Within r2SCAN+rVV10, rhombohedral KGdS<sub>2</sub> in R-3m is found to have a mean atomic volume of 26.1 Å³ per atom. Measurements on it find a volume of 26.29 Å³/atom (293 K, diffraction).
Within HSE06 hybrid DFT, rhombohedral YBO<sub>3</sub> in R-3c is found to have a magnetic moment of 0.00 μ_B/atom.
Within r2SCAN+U with the gap of HSE06, with independent particles, rhombohedral PaV<sub>3</sub>O<sub>6</sub> in R3 is found to have a k<sub>film</sub>(193 nm) of 0.71 and a film refractive index at 193 nm of 2.54.
Within HSE06 hybrid DFT, monoclinic Zn<sub>2</sub>Al<sub>2</sub>S<sub>5</sub> in C2 is found to have a mean atomic volume of 21.0 Å³ per atom.